DFT-r2SCAN gives K2TiP2 [I-42d] a calculated band gap of 0.9 eV.

DFT-HSE06 gives beta-Zr2N2S a calculated band gap of 1.4 eV. In experiments on Zr2N2S (P63/mmc), the optical gap is 2.9 eV (film, nanostructure, 99 nm, ellipsometry).

DFT-HSE06 predicts that Ba3InB9O18 [P6_3/m] has a calculated band gap of 6.9 eV.

DFT-HSE06 gives Cs6AlSb3 [P2_1/m] a calculated band gap of 1.2 eV.

DFT-r2SCAN gives Lu2(CN2)3 [R32] a calculated band gap of 4.0 eV.

DFT-HSE06 predicts that K2CeBr6 [C2/m] has a calculated band gap of 2.6 eV.

DFT-r2SCAN predicts that pyrochlore Nd2Hf2O7 (remark: 4f levels left out) has a calculated band gap of 4.5 eV. In experiments on it, the band gap is 5.0 eV (single crystal, ultraviolet absorption).

DD-RSH-CAM with spin-orbit coupling predicts that ZnGeAsP [I2_12_12_1] has a calculated band gap of 1.6 eV.

an optimally tuned hybrid with spin-orbit coupling predicts that Cs2PbF6 [Fm-3m] has a calculated band gap of 8.8 eV.

r2SCANh gives MnTi2Cl6 [P-31m] a calculated band gap of 1.9 eV.

DFT-HSE06 gives KHgF3 [R-3c] a calculated band gap of 2.7 eV.

r2SCAN+U gives Na2GeO3 [Cmc21] a calculated band gap of 3.8 eV.